Calculated properties

DFT-PBEsol run on Zr2FeSi2 (C2/m) finished: D(E) averaged from about 0.2 eV below to about 0.2 eV above EF = 0.555 states/eV per atom, Voigt–Reuss–Hill shear modulus = 105.7 GPa, polycrystalline Young's modulus (Hill) = 262.4 GPa, Poisson's ratio (Voigt–Reuss–Hill average) = 0.242, longitudinal acoustic velocity (polycrystalline average) = 7.056 km s⁻¹, S-wave velocity of the polycrystalline material = 4.118 km s⁻¹
BLYP run on C₄Hf₅O (#71) finished: D(E) averaged from about 0.2 eV below to about 0.2 eV above EF = 0.184 states/eV per atom
DFT-HSE06 run on CaCo2As2 (I4/mmm) finished: D(E) averaged from about 0.2 eV below to about 0.2 eV above EF = 0.286 states/eV per atom, spin polarization near EF = 7.63 %, maximum local spin moment = 1.029 Bohr magnetons [experimental value: ordered moment = 0.37 μB (for Co, 10 K, saturation magnetisation)]
DFT-HSE06 run on GeRh₈ (#139), (110) in-plane biaxial strain of +1.5% finished: D(E) averaged from about 0.2 eV below to about 0.2 eV above EF = 1.017 states/eV per atom